First-principles data

Calculations on Sn5S3Se7 (space group Cm) (+6.75% shear strain between [010] and [100]) with PBE+D3(BJ) yield a calculated smallest direct gap of 0.572 eV.
With r2SCANh, we obtain for GaS (gallium monosulfide) (space group R-3m) (biaxial ε∥ = -1.2%, (0001) plane) a calculated smallest direct gap of 2.757 eV. Measurements on GaS (3-layer polytype, R-3m) find a band gap of 2.55 eV (film, room-temperature photoluminescence).
With DFT (PBE), we obtain for Ba1 Ge1 Hg1 Se4 (space group Ama2) ([001], [010] shear strain component = +3.6%) a calculated smallest direct gap of 1.346 eV. Experiment gives unstrained Ba1 Ge1 Hg1 Se4 (orthorhombic, Ama2) a band gap of 2.49 eV.
With r2SCAN+D3(BJ), we obtain for a free-standing 2D crystal of ordered Ga2Se0.5S2.5 (keeping the Sc4SeS5 lattice) a calculated smallest direct gap of 2.597 eV.
Calculations on SiO2 (silicon dioxide) (space group P213) (uniaxially strained by +2.4% along [110]) with HSE06@PBE yield a calculated smallest direct gap of 7.383 eV. As measured, unstrained SiO2 (P42/mnm) has an optical gap of 8.75 eV (single crystal, 290 K, optical absorption threshold).
Calculations on O6 Sn1 Sr2 Ti1 (space group I4/m) with HSE06 hybrid DFT yield a calculated smallest direct gap of 4.402 eV.
With HSE06 hybrid DFT, we obtain for C1 Cd1 Se1 Zr1 (space group P3m1) (uniaxially strained by +1% along [0001]) a calculated smallest direct gap of 1.714 eV.
With r2SCAN meta-GGA, we obtain for Cd2 O4 Pb1 (space group Pbam) a calculated smallest direct gap of 0.351 eV.
Calculations on Bi1 K1 O2 (space group P4mm) with HSE06 hybrid DFT yield a calculated smallest direct gap of 1.925 eV.
With HSE06@PBE, we obtain for GaAl3Sb2As2 (space group Pm) (-1% uniaxial strain along [010]) a calculated smallest direct gap of 1.010 eV.
With DFT (PBE), we obtain for Ta2O5 (tantalum(V) oxide) (space group Cmmm) (biaxial ε∥ = +1%, (100) plane) a calculated smallest direct gap of 2.825 eV. When unstrained Ta2O5 (Amm2) is measured, the band gap is 4.0 eV (powder, diffuse reflectance).
With GW (G0W0@PBE), we obtain for CaTe (calcium monotelluride) (space group F-43m) a calculated smallest direct gap of 4.445 eV.
With HSE06@PBE, we obtain for Hg2 Se3 Zn1 (space group C2) a calculated smallest direct gap of 1.389 eV.
Calculations on LaTaO4 (lanthanum orthotantalate) (space group P-4m2) with GW (G0W0@PBE) yield a calculated smallest direct gap of 4.007 eV.
With r2SCAN meta-GGA, we obtain for HgZn3Te4 (space group P3m1) (+1.5% biaxial strain in the (11-20) plane) a calculated smallest direct gap of 0.638 eV.
With PBEsol0, we obtain for In1 N3 Sc1 Y1 (space group Cm) a calculated smallest direct gap of 3.001 eV.
With HSE06@PBE, we obtain for ordered Mg0.5Zn0.5O (space group R3m) (biaxial ε∥ = +2%, (0001) plane) a calculated smallest direct gap of 3.263 eV. In the lab, Mg0.5Zn0.5O (alloy, P63mc) shows a band gap of 4.5 eV (film).
Calculations on Mo2 S1 Se2 Te1 (space group P3m1) with GW (G0W0@PBE) (remark: doubtful) yield a calculated smallest direct gap of 1.813 eV.
Calculations on TiO2 (titania) (space group P6222) with GW (G0W0@PBE) yield a calculated smallest direct gap of 5.562 eV. Measurements on TiO2 (anatase, I41/amd) find a smallest direct gap of 3.5 eV.
Calculations on KCdF3 (potassium cadmium trifluoride) (space group Pm-3m) (keeping the KZnF3 lattice) with r2SCAN meta-GGA yield a calculated smallest direct gap of 7.345 eV.
Calculations on ordered KCl0.5Br0.5 (space group R-3m) (biaxial ε∥ = -0.5%, (0001) plane) with DFT (PBEsol) yield a calculated smallest direct gap of 4.495 eV.
Calculations on Hf2 O8 Ti1 Zr1 (space group Pm) (biaxial ε∥ = -2.4%, (001) plane) with r2SCAN0 yield a calculated smallest direct gap of 5.692 eV.
With DFT-LDA, we obtain for Ge1 O3 Ti1 (space group R-3) (under biaxial strain of -3% in the (0001) plane, other dimensions fixed) a calculated smallest direct gap of 1.491 eV.
Calculations on rutile germanium oxide (space group P42/mnm) with HSE06 hybrid DFT yield a calculated smallest direct gap of 3.689 eV. In experiments on GeO2 (P42/mnm), the band gap is 4.68 eV (rutile).
With PBE+D4, we obtain for Al2 Ga1 In1 P4 (space group Pm) (remark: doubtful: the cell isn't fully relaxed) a calculated smallest direct gap of 1.437 eV.
With HSE06@PBE, we obtain for CdSn2ZnO4 (space group Imm2) a calculated smallest direct gap of 1.500 eV.
Calculations on cubic BaTiO3 (space group Pm-3m) with GW (G0W0@PBE) yield a calculated smallest direct gap of 3.191 eV. In experiments on it, the band gap is 3.41 eV (thermal gap from high-temperature equilibrium conductivity (above 600 C), conductivity minimum vs PO2).
With DFT (PBEsol), we obtain for ordered SnS1.5Se0.5 (space group Pmc21) (uniaxially strained by +2% along [010]) a calculated smallest direct gap of 0.778 eV.
With GW (G0W0@PBE), we obtain for c-boron nitride a calculated smallest direct gap of 11.06 eV. In experiments on BN (hexagonal layered, P63/mmc), the smallest direct gap is 6.36 eV (film, 300 K, photocurrent excitation spectroscopy).
With r2SCAN meta-GGA, we obtain for Al2 La1 Lu1 O6 (space group R32) (uniaxially strained by +2% along [0001]) a calculated smallest direct gap of 5.525 eV.
With HSE06@PBE, we obtain for Cd1 Mg2 S4 Zn1 (space group Pm) a calculated smallest direct gap of 3.201 eV.
Calculations on S1 Se1 Sn1 (space group P3m1) (keeping the GeSSe lattice) with PBE+D3(BJ) yield a calculated smallest direct gap of 1.348 eV.